crystal & space group & case & functional & remark & result & experiment \\
\hline
Al2NP & P3m1 & - & PBE & - & unit cell dimension a 3.489 Å; lattice parameter c 5.795 Å & - \\
alpha-Hg2MoO4 & C2/c & sheet, 1 layer & rev-vdW-DF2 & - & cleaving energy 0.53 J/m^2 & - \\
PtS2 & P-3m1 & sheet, 2 layers & HSE03 & - & calculated direct gap E_g,dir 1.733 eV & - \\
Cd1 Mg1 S1 Se1 & Cm & - & PBE+D3(BJ) & - & directionally averaged hole effective mass (harmonic mean) 0.447 m₀ & - \\
GaAlP2 & P-4m2 & Hg substituting for Ga, 1 in 8 & PET-OMAD-S (machine-learned potential) & - & energy of substitution 1.58 eV & - \\
willemite-II trisilicon tetranitride & - & C(N), 1 in 16 & SCAN & - & calculated maximum gap around the Fermi energy 2.407 eV; calculated HOMO-LUMO energy gap ΔE_HL 1.654 eV & undoped Si3N4 (γ, spinel, Fd-3m): band gap = 5.05 eV (direct) \\
Cu2MnGaTe4 & I-4 & Ge substituting for Ga, 1 in 4 & PBEsol & - & density of states within about 0.4 eV of the Fermi energy 0.295 states/eV per atom; spin polarization near E_F 57.60 %; net μ_spin per cell 16.98 Bohr magnetons; highest spin magnetic moment among all atomic sites 3.828 Bohr magnetons & - \\
CaIn₂O₄ (calcium indium oxide) & I4₁/amd & La(Ca), 1 in 4 & LAK & doubtful: it includes the strain energy of another functional's geometry & energy of substitution -0.16 eV & - \\
double perovskite LiSr₂ReO₆ & I4/m & - & PBEsol & - & unit cell dimension a 5.510 Å; lattice parameter c 7.972 Å; density ρ 6.373 g cm⁻³; nearest-neighbor distance averaged over all atoms 2.041 Å; shortest nearest-neighbor distance 1.886 Å & - \\
As2 Mo1 Rb1 Ru1(100) surface & I4̄m2 & 3.9 Å film & PBE & - & surface energy per unit area 0.98 J/m^2 & - \\
Co1 Si1 V1 & - & thin (110)-oriented layer, about 12 Å thick (on the ordered crystal's own axes), with Ga for the outermost Si & r²SCAN & - & calculated E_gap 0.00 eV & - \\
Al4 La1 O12 Y3 & Im3̄m & - & PBE & - & average volume per atom 10.4 Å³/atom & - \\
TiCo & Pm-3m & (110) surface, 8.3 Å film & EAM (force field) & - & surface energy per unit area 1.70 J/m^2 & - \\
As1 Cd2 Cl1(112̄0) surface & P3m1 & 4.5 Å film & RPBE & doubtful: it includes the strain energy of another functional's geometry & surface energy per unit area 0.11 J/m^2 & - \\
γ-MoC & P-6m2 & (11-20) surface, 7.3 Å film & PBE & - & density of states within about 0.2 eV of the Fermi energy 0.467 states/eV per atom & - \\
As1 Ga1 In1 P1 & I2₁2₁2₁ & Vac(Ga)⁰, 32-atom cell, from the pure elements & RPBE & doubtful: it includes the strain energy of another functional's geometry & formation energy 2.87 eV & - \\
C6 Li1 & P6/mmm & Vac(C)⁰, under -3% of biaxial strain in the (0001) plane, 42-atom cell, C-rich & PBEsol & - & formation energy 4.56 eV & - \\
Al2 Co1 Ni1 & P4/mmm & - & LDA & - & density of states within about 0.2 eV of the Fermi energy 0.679 states/eV per atom; mean magnitude of the group velocity on the Fermi surface 3.320 10⁵ m/s; highest spin magnetic moment among all atomic sites 0.000 Bohr magnetons & - \\
Al4 Bi3 Sb1 W4 & Imm2 & - & PBE & - & average volume per atom 18.5 Å³/atom & - \\
h-ZrRuP & P-62m & - & rSCAN & - & density of states within about 0.4 eV of the Fermi energy 0.488 states/eV per atom & - \\
rock salt caesium hydride & - & - & r²SCAN & - & average volume per atom 32.5 Å³/atom & volume = 32.40 Å³/atom (diffraction) \\
SnSiC2 & P3m1 & neutral Si vacancy (site 1 of 3), 36-atom cell, from the pure elements & PET-OMat-S+D3(BJ) (machine-learned potential) & - & formation energy 6.92 eV & - \\
Cd1 S3 Te1 Zn3 & P3m1 & - & HSE06@PBE & - & calculated maximum gap around the Fermi energy 1.001 eV; calculated HOMO-LUMO energy gap ΔE_HL 1.001 eV & - \\
Ce2TeI2 & R-3m & - & PBE+D3(BJ) & - & total magnetic moment per atom 0.46 Bohr magnetons per atom & - \\